Computed values

In the lab, CuGaTe2 (I-42d) shows a band gap of 1.2 eV (chalcopyrite, 300 K). Calculations on chalcopyrite CuGaTe2 [I-42d] with GW (G₀W₀@PBE) yield a calculated widest gap near the Fermi level of 0.884 eV and a calculated gap between filled and empty levels of 0.884 eV. Calculations on the N_O defect (4-fold site) in BaTiAs₂O₈ [P3̄] (site fraction 1/24) with rVV10 yield a calculated widest gap near the Fermi level of 1.577 eV and a calculated gap between filled and empty levels of 0.000 eV. As measured, undoped LiNbO3 (R3c) has a band gap of 4.19 eV (ultraviolet reflectivity). With DD-RSH-CAM, we obtain for the Te_Nb defect in trigonal LiNbO₃ (12.5% Te doping) (remark: doubtful: the run may have ended in a false, metastable or unconverged electronic or spin state) a calculated widest gap near the Fermi level of 3.220 eV, a calculated gap between filled and empty levels of 0.000 eV, a net spin moment of the cell of 0.000 μB and a largest spin moment on one atom of 0.000 μB. Calculations on Ge substituting for Sb in SbAt3 [R-3] (12.5% Ge) with HSE06+D3(BJ) yield a calculated widest gap near the Fermi level of 1.980 eV and a calculated gap between filled and empty levels of 0.000 eV. Calculations on Bi substituting for Si in SiWO5 [C2/c] (1 in 4) with TPSS yield a calculated widest gap near the Fermi level of 1.780 eV and a calculated gap between filled and empty levels of 0.062 eV. With hybrid DFT (HSE06), we obtain for the In_Hg defect (site 2 of 2) in CuHgSeBr [Pmma] (site fraction 1/8) a calculated widest gap near the Fermi level of 1.137 eV and a calculated gap between filled and empty levels of 0.000 eV. In the lab, AgInS2 (I-42d) shows a band gap of 1.86 eV (300 K, polarized electroreflectance). With DFT (LDA), we obtain for chalcopyrite AgInS₂ a calculated widest gap near the Fermi level of 0.260 eV and a calculated gap between filled and empty levels of 0.260 eV. Experiment gives WSSe (P3m1) an optical gap of 1.84 eV (film, 1 layer, photoluminescence band centre). Calculations on the Br_S defect in WSSe [P6̄m2] (site fraction 1/8) with TASK yield a calculated widest gap near the Fermi level of 0.665 eV and a calculated gap between filled and empty levels of 0.000 eV. With DFT (r2SCAN), we obtain for the neutral V_Cd defect (site 1 of 5) in Cd₅ZnS₃Se₃ [P3m1] (36-atom supercell) (remark: doubtful: the moment doesn't fit the electron count, so bands are partly filled on this k-mesh) a calculated widest gap near the Fermi level of 1.071 eV and a calculated gap between filled and empty levels of 0.000 eV. With hybrid DFT (HSE06), we obtain for the neutral V_Pb defect (site 1 of 5) in Pb₅SnS₄Se₂ [Pm] (24-atom supercell) a calculated widest gap near the Fermi level of 0.425 eV and a calculated gap between filled and empty levels of 0.000 eV. With PBEsol+D3, we obtain for the neutral V_Cd defect (site 4 of 6) in MgCd₆SeTe₆ [R3m] (42-atom supercell) a calculated widest gap near the Fermi level of 0.583 eV and a calculated gap between filled and empty levels of 0.000 eV. Calculations on Sb₁₂P₂Se₁₄Te₇ [R3] (dopants far apart) with HSEsol+SOC yield a calculated widest gap near the Fermi level of 0.445 eV and a calculated gap between filled and empty levels of 0.445 eV.